Simulation summary

crystal  space group  system  theory  remark  calculated band gap [eV]  measured
Al2PAs  P3m1  -0.75% biaxial strain in the (0001) plane  HSE06@PBE  -  1.96  -
As6B3Ga2Y  P3m1  at the lattice parameters of Ga2InB3As6  PBE+D2  -  0.00  -
B1 lithium chloride  -  -  HSE06@PBE  -  7.76  band gap 9.4 eV (NaCl structure)
BaCd2PAs  P4mm  -  HSE06 hybrid DFT  -  0.99  -
wurtzite silicon carbide  -  +0.75% isotropic strain within the (0001) plane  PBE0  -  4.00  unstrained SiC (P63mc): band gap 3.33 eV (optical)
Ga2InSb3  P3m1  -  PBE0  doubtful: the step to a band edge, which was taken from another method's bands, may not hold here  0.65  -
ordered In0.5Sc0.5N  P3m1  -  DFT (PBE)  -  1.22  -
defect chalcopyrite cadmium gallium telluride  I-4  -  GLLB-SC  -  1.76  -
gallium(II) sulfide  R-3m  -  r2SCANh  -  2.40  GaS (3-layer polytype, R-3m): band gap 2.55 eV (film, room-temperature photoluminescence)
stannite-type Cu2HgSe4Sn  -  under +4.5% shear between [100] and [001]  mBJ  -  0.00  unstrained Cu2HgSe4Sn (stannite, I-42m): band gap 0.17 eV (300 K, direct)
cubic STO  -  -  GW (G0W0 from PBE)  -  3.37  band gap 3.2 eV (298 K)
Cl3N3Ni2Sc2  P-6m2  -  HSEsol  -  0.00  -
Hg3K2S8Si2  C2  at the lattice parameters of K2Hg3Ge2S8  PBE0@PBE  -  3.29  -
CuAu-ordered Ga0.5Al0.5N  -  +1.5% isotropic strain within the (110) plane  TASK  -  3.97  -
ordered ZnS0.5Se0.5  P3m1  biaxially strained by +4.5% in the (0001) plane, cell otherwise fixed  DFT (PBEsol)  -  1.17  -
beta-LiO2Rh  -  -  revPBE  -  1.31  -
β-tellurium trioxide  -  at 15 GPa  HSE06@PBE  -  3.04  TeO3 (R-3c) at ambient pressure: band gap 3.1 eV (reanalysis of a published diffuse reflectance spectrum)
CGeSnV  Pmm2  at the lattice parameters of GeSiCSn  DFT (PBE)  -  0.00  -
molybdenum ditelluride  -  two-dimensional crystal  DFT (PBEsol)  -  1.21  -
AgGaSeTe  P4/mmm  -  PBE+D4  -  0.00  -
ordered Sc0.8Ga0.2N  C2/m  -  DFT (PBE)  -  0.41  -
PtNi3Ge4  Pm  +1.5% biaxial strain in the (100) plane  optB86b-vdW  -  0.00  -
ordered NbSe1.5S0.5  -  two-dimensional crystal, under an in-plane biaxial strain of +0.75%  DFT (PBEsol)  -  0.00  -
O6SnSr2Ti  I4/m  -  r2SCAN meta-GGA  -  3.30  -